crystal; space group; theory; shear elastic modulus [GPa]; Young's modulus E [GPa]; experiment
tetragonal LiNiVO4; P4122, No. 91; r2SCAN+U; 73; 185; -
tetragonal Fe4CoGa; P4/mmm, No. 123; r²SCAN; 57; 154; -
SrY2O4; Pnma; r²SCAN; 68; 173; shear modulus = 64 GPa (polycrystal, 99% dense, ultrasonic pulse-echo), Young's modulus = 162 GPa (CaFe2O4 type, orthorhombic, ceramic, 298 K, about 99% dense, ultrasonic pulse-echo)
cubic PbSn3Te4; Pm-3m, No. 221; r2SCAN+rVV10; 29; 72; -
tetragonal ordered CuIn0.5Al0.5Te2; I-4, No. 82; r2SCAN+rVV10; 24; 63; -
Ca3Mg2Ni13; R-3m; r²SCAN; 58; 150; -
Cd4BeSe5; I-4; r²SCAN; 20; 54; -
rhombohedral La2MgAl3; R-3m, No. 166; r2SCAN+rVV10; 44; 106; -
GdCoSi; Pnma; r²SCAN; 65; 159; -
monoclinic GeSi2As3; Cm, No. 8; r2SCAN+D4; 25; 61; -
Zn26GaS27; F-43m; GGA-PBEsol; 30; 80; -
trigonal V2Ru3Be; P-3m1, No. 164; r²SCAN; 128; 331; -